DFT results

| Formula | Symmetry | System | Method | Theoretical band gap [eV] | measured |
|---|---|---|---|---|---|
| AgLuTe₂ | P3̄m1 | - | hybrid DFT (HSE06) | 1.3 | - |
| MnGdBr | P3̄m1 | - | DFT-PBE | 0.0 | - |
| BeCm2TiO6 | R3 | - | hybrid DFT (HSE06) | 5.0 | - |
| ordered Rb₀.₅Li₀.₅LuO₂ | Amm2 | - | r2SCANh | 4.5 | - |
| OsMn₂Na₃O₆ | Fddd | - | DFT (r2SCAN) | 0.3 | - |
| HgLiO | I4/mmm | - | hybrid DFT (HSE06) | 1.9 | - |
| MoSBr | F4̄3m | start: r²SCAN | GW (G0W0@r2SCAN) | 1.8 | - |
| TiPtBa₂O₅ | Pmm2 | - | hybrid DFT (HSE06) | 1.6 | - |
| Na4P2S7 | Cm | - | hybrid DFT (HSE06) | 3.2 | - |
| MnFe2O4 | Cm | - | r2SCAN+U | 0.5 | MnFe2O4 (Fd-3m): band gap 1.5 eV (nanostructure, 6 nm, diffuse reflectance) |
| IrTeCl | C2/m | - | hybrid DFT (HSE06) | 1.8 | - |
| Ba2PdGe2O7 | C2/c | - | DFT (r2SCAN) | 2.2 | - |